DFT results

DFT-r2SCAN run on Al2Co4HfMo [P4/mmm, #123] finished: bulk modulus B = 195 GPa
DFT-r2SCAN run on Bi2UO6 [P-3m1], (11-22) surface finished: surface energy γ = 0.65 J/m2
DFT-r2SCAN run on Rb2CuVO4 [P21/c] finished: average volume per atom = 18.7 Å3/atom
DFT-r2SCAN run on Fe2HfPt5 [I4/mmm, #139] finished: D_calc = 17.45 g/cc, ΔE vs. competing phases = 46 meV atom⁻¹, cohesive energy = 6.21 eV per atom, DOS at EF = 0.53 per eV per atom
DFT-r2SCAN run on CNi2 [R-3m, #166] finished: largest site-resolved magnetic moment = 0.86 Bohr magnetons, saturation magnetic polarisation Js = 0.59 T, magnitude of the spin polarization at the Fermi level = 71 %, FM stabilisation energy against the most favourable competing order = 8 meV per magnetic atom
DFT-r2SCAN run on HfN3NiY [C2/m, #12] finished: average volume per atom = 12.3 Å3/atom
r2SCAN+U run on CrO4Ti [I4_1/a, #88] finished: average volume per atom = 10.0 Å3/atom
r2SCAN+rVV10 run on LaY2P3 [P63/mmc] finished: ΔEf = -1.82 eV per atom
DFT-r2SCAN run on Cr2GeInTi4 [P-4m2, #115], (110) surface plane finished: surface energy γ = 1.86 J/m2
r2SCAN+DMFT at 600 K with a fixed double counting, paramagnetic run on Fe5Ni5Si6 [Amm2, #38], double counting: fixed, bands: r2scan, kelvin: 600 finished: DMFT gap in the paramagnetic phase = 0.0 eV, largest PM-state long-lived site magnetic moment along one axis calculated with DMFT = 0.95 Bohr magnetons, largest single-axis instantaneous local moment from dynamical mean-field theory = 1.91 Bohr magnetons
r2SCAN+U run on Zn2Fe7O12 [Imm2] finished: average volume per atom = 10.8 Å3/atom
r2SCAN+rVV10 run on Sb5B24O2N22Br6F [P1] finished: D_calc = 3.29 g/cc, ΔE vs. competing phases = 28 meV atom⁻¹, cohesive energy = 6.08 eV per atom
DFT-r2SCAN run on As2CoSc3 [Pnma, #62], (201) surface plane, spin-unpolarized finished: surface energy γ = 1.35 J/m2
r2SCAN+rVV10 run on FeGeS2 [P-4, #81] finished: calculated bandgap energy = 0.00 eV
DFT-r2SCAN run on SiTa3 [Cmcm, #63] finished: magnetization M = 0.00 μB per atom
DFT-HSE06 run on fluorite-type strontium dichloride [Fm-3m, #225] finished: calculated smallest direct band-gap energy Eg,dir = 6.83 eV [experiment: band gap 7.5 eV (Cl K and L2)]
r2SCAN+rVV10 run on CuPd2Rb2S4 [Pm, #6] finished: calculated bandgap energy = 0.48 eV
r2SCAN+rVV10 run on AlInNbTe5 [P-1, #2] finished: average volume per atom = 32.5 Å3/atom
r2SCAN+rVV10 run on BIr3Sb [P-1, #2] finished: average volume per atom = 15.5 Å3/atom
DFT-r2SCAN run on NdO6Sc2Y [P4_2/nmc, #137] (remark: 4f moments left out) finished: magnetization M = 0.00 μB per atom
DFT-r2SCAN run on AgBa2O3 [Immm, #71], spin-unpolarized finished: average volume per atom = 18.2 Å3/atom
r2SCAN+rVV10 run on BiSc2O5 [P1] finished: average volume per atom = 12.8 Å3/atom
r2SCAN+U run on C2FeGaLi2O14Zn6 [Pc, #7] finished: calculated smallest direct band-gap energy Eg,dir = 1.72 eV
the learned potential PET-OMATPES, at its own relaxed structure and not DFT's run on FeSi3 [P-1, #2] finished: MLIP-relaxed volume = 14.19 Å3/atom, formation energy ΔEf with structures relaxed and evaluated by a machine-learned interatomic potential = -0.031 eV per atom, energy relative to competing phases from a machine-learning potential at its own optimized geometries = 165 meV atom⁻¹
r2SCAN+U run on Mg2MnO4V [I-4m2, #119] finished: calculated bandgap energy = 1.89 eV
DFT-r2SCAN run on O4OsSc [P2/c, #13] finished: largest site-resolved magnetic moment = 1.20 Bohr magnetons, saturation magnetic polarisation Js = 0.00 T, FM stabilisation energy against the most favourable competing order = -141 meV per magnetic atom
HSE06, with r2SCAN's spin-orbit correction run on MgTe2Zn [Pna2_1, #33], light: 405, lifetime: 1, gap: HSE06, bands: semilocal finished: calculated absorber band gap in the cell = 2.48 eV
DFT-r2SCAN run on Al5MnNb2 [P4/nmm, #129], spin-unpolarized finished: calculated bandgap energy = 0.00 eV
r2SCAN+rVV10 run on AsK2Na [P6_3/mmc, #194] finished: magnetization M = 0.00 μB per atom
r2SCAN+rVV10 run on Bi4In3LiZn [P3m1, #156] finished: D_calc = 7.13 g/cc, ΔE vs. competing phases = 95 meV atom⁻¹, cohesive energy = 2.41 eV per atom, DOS at EF = 0.12 per eV per atom
DFT-r2SCAN run on Pd3S2 [R32] finished: D_calc = 7.41 g/cc, ΔE vs. competing phases = 114 meV atom⁻¹, cohesive energy = 3.92 eV per atom, DOS at EF = 0.36 per eV per atom
r2SCAN+U run on CoFe2GaIn3O10 [R3m, #160] finished: magnetization M = 0.00 μB per atom